DFT results

Mg₃SeTe₂ (Imm2) by r2SCAN meta-GGA -> atomic volume 31.0 Å3/atom
Sc₂PCl (Fmmm), at 3 GPa by GGA-PBEsol -> atomic volume 18.5 Å3/atom
CrPCl (P6̄m2), at 2 GPa by rev-vdW-DF2 -> atomic volume 19.0 Å3/atom
Pd₃P₂S₈ (P3̄m1), biaxially strained by -0.5% in the (0001) plane by r2SCAN meta-GGA -> hole effective mass m_h* harmonically averaged over directions 1.206 m₀
MnPtSb (P42/mmc) by PET-OMat-S (machine-learned potential) -> energy relative to the F4̄3m ordering 138.1 meV per atom
cubic InP (F4̄3m), (001)-plane biaxial strain: +2%, cell clamped out of plane by PET-OMat-S+D3(BJ) (machine-learned potential) (remark: without LO-TO splitting) -> highest optical phonon frequency at Γ 282 1/cm; vs experiment: unstrained InP (zincblende, F-43m): highest zone-centre phonon = 308.2 cm⁻¹ (4.2 K, quoted from earlier work)
AuTe2I (Pmma), -0.8% uniaxial strain along [010] by SCAN (remark: doubtful) -> average DOS within approximately ±0.2 eV of the Fermi level 0.082 states/eV per atom
GaS, atomically thin sheet by GGA-PBEsol -> unit-cell edge length a 3.568 Å, mean NN distance 2.331 Å, thickness t measured between outermost atomic centres 4.617 Å